First-principles data

rhombohedral MgSiO3 [R32, No. 155]
functional: DFT (PBEsol)
ΔEf: -2.72 eV atom⁻¹
measured: MgSiO3 (enstatite, Pbca): formation enthalpy -1548.9 kJ/mol (298 K)

hexagonal Hf2NSe [P63/mmc, No. 194]
functional: DFT (PBEsol)
density of states within about 0.2 eV of the Fermi energy: 0.405 states/eV per atom
modulus of rigidity (Hill average): 93.22 GPa
Hill-averaged Young's modulus: 238.0 GPa
elastic constant C11: 270.5 GPa
elastic constant C12: 107.6 GPa
elastic constant C13: 137.1 GPa

hexagonal ordered Si0.5Sn0.5 [P63mc, No. 186], pressure: 4 GPa
functional: DFT-LDA
calculated VBM–CBM gap: 0.39 eV

tetragonal V3Te2 [I4/mmm, No. 139]
functional: PBEsol+DMFT
largest lasting magnetic moment of any d shell in the paramagnetic regime: 0.241 Bohr magnetons
max. d-shell μ_inst: 1.941 Bohr magnetons
quasiparticle mass enhancement: 1.307

triclinic MgCdZn4Se4STe [P1, No. 1]
functional: WC
direction-averaged hole mass mh (harmonic mean): 0.287 m₀

Mg2Zn3STe4 [R3m]
functional: DFT (r2SCAN)
unit-cell parameter a: 4.311 Å
lattice constant c: 53.43 Å
mass density: 4.561 g/cc
mean nearest-neighbour (NN) spacing: 2.587 Å

tetragonal ZrCu2Ge2 [I4/mmm, No. 139]
functional: MACE-MPA-0 (machine-learned potential)
softest optical mode frequency at q = 0 (negative if unstable): 68.51 1/cm

LiInP [P-3m1]
functional: PET-MAD-S 1.6 (machine-learned potential)
ΔEf: -0.57 eV atom⁻¹

ScTiMo4 [F-43m]
functional: hybrid DFT (HSE06)
K0: 194 GPa

TaAu5 [C2/m]
functional: DFT (r2SCAN)
smallest first-neighbour distance of tantalum: 2.822 Å
longest Ta bond length in the first coordination shell: 3.090 Å

thortveitite-type Co2As2O7
functional: DFT (PBEsol)
remark: doubtful: it relaxed to a cell whose proportions differ from the given one's by over 8%
ΔEf: -0.99 eV atom⁻¹

AgGaCl3Br [P1]
functional: PET-OMAD-S (machine-learned potential)
V/N: 29.6 Å^3/atom

hexagonal CaCu2Ga3 [P6/mmm, No. 191]
functional: DFT (PBEsol)
ΔEf: -0.34 eV atom⁻¹

orthorhombic Nb3MoRu2 [Cmmm, No. 65], (001) in-plane biaxial strain of -0.75%
functional: hybrid DFT (HSE06)
density of states within about 0.2 eV of the Fermi energy: 0.412 states/eV per atom
strain energy: 3.247 meV per atom
mean in-plane normal stress in the tension-positive convention: -4.149 GPa

tetragonal InScB2Sb4 [I-42m, No. 121]
functional: DFT (r2SCAN)
density of states within about 0.2 eV of the Fermi energy: 0.111 states/eV per atom

In5PSb4 [R3m]
functional: DFT (r2SCAN)
remark: without LO-TO splitting
top zone-centre optical mode: 297 1/cm

orthorhombic Cu5Ga [Cmmm, No. 65], ε_biax = +2% in the (001) plane, all other strains zero
functional: hybrid DFT (HSE06)
density of states within about 0.2 eV of the Fermi energy: 0.233 states/eV per atom
strain energy: 7.836 meV per atom
mean in-plane normal stress in the tension-positive convention: 4.657 GPa

orthorhombic Mg3SSe2 [Immm, No. 71], (001) in-plane biaxial strain of +2%
functional: r2SCAN+rVV10
calculated VBM–CBM gap: 2.57 eV

rhombohedral ScIn2AlN4 [R-3m, No. 166], (0001) in-plane biaxial strain of +2.4%
functional: DFT (PBEsol)
unit-cell parameter a: 3.239 Å
lattice constant c: 30.50 Å
mass density: 6.428 g/cc
mean nearest-neighbour (NN) spacing: 2.230 Å
smallest first-neighbour distance of scandium: 2.239 Å
longest Sc bond length in the first coordination shell: 2.239 Å

tetragonal Pd5ZnAs [P4/mmm, No. 123]
functional: AM05
V/N: 15.0 Å^3/atom

tetragonal Sr2GaNbO6 [I4/m, No. 87]
functional: DFT (r2SCAN)
V/N: 12.3 Å^3/atom

D022 TaPd3 [I4/mmm]
functional: DFT-LDA
density of states within about 0.2 eV of the Fermi energy: 0.353 states/eV per atom
Fermi velocity averaged over the Fermi surface: 5.345 10⁵ m/s

tetragonal Au2AgAl [P4/mmm, No. 123], constrained to the Au2AgZn lattice
functional: DFT (PBEsol)
phonon contribution to the basal-plane electrical resistivity at 300 K: 5.553 micro-ohm cm
c-axis electron-phonon resistivity at 300 K: 6.215 micro-ohm cm
total EPC strength λ: 0.299
mean free path of electrons at 300 K: 18.09 nm

hexagonal Mo3Rh2Co [P-6m2, No. 187]
functional: DFT (PBEsol)
density of states within about 0.2 eV of the Fermi energy: 0.953 states/eV per atom
spin polarisation in the vicinity of the Fermi level: -9.36 %
maximum local spin moment: 0.444 Bohr magnetons

Zr3PtRh2Zn3 [P-62m]
functional: DFT-LDA
density of states within about 0.2 eV of the Fermi energy: 0.676 states/eV per atom

rhombohedral ordered GaSe0.5S0.5 [R3m, No. 160], uniaxial strain ∥ [1-100]: +0.5%
functional: rVV10
remark: without LO-TO splitting
top zone-centre optical mode: 323 1/cm
measured: unstrained GaSe0.5S0.5 (alloy, layered hexagonal, P63/mmc): highest zone-centre phonon 340 cm⁻¹ (Raman spectroscopy)

cubic Mg2NiAg [Fm-3m, No. 225]
functional: BEEF-vdW
ΔEf: -0.16 eV atom⁻¹

monoclinic Sc4Te3SeS3 [C2, No. 5]
functional: PET-OMAD-S+D3(BJ) (machine-learned potential)
ΔEf: -1.57 eV atom⁻¹

orthorhombic MgSiAs2 [Pna21, No. 33]
functional: DFT (PBEsol)
effective mass of electrons: 0.38 m₀

Sc3InB4 [Pmmm]
functional: vdW-DF-cx
remark: doubtful: it includes the strain energy of another functional's geometry
ΔEf: -0.74 eV atom⁻¹

ε-InSe [P-6m2], -2% uniaxial strain along [0001]
functional: r2SCAN+D3(BJ)
remark: without LO-TO splitting
top zone-centre optical mode: 229 1/cm
measured: unstrained InSe (P-6m2): highest zone-centre phonon 226 cm⁻¹ (Raman scattering)

monoclinic NaLi3Be2S4 [Cm, No. 8], pressure: 2 GPa
functional: PET-OMAD-S (machine-learned potential)
remark: without LO-TO splitting
top zone-centre optical mode: 616 1/cm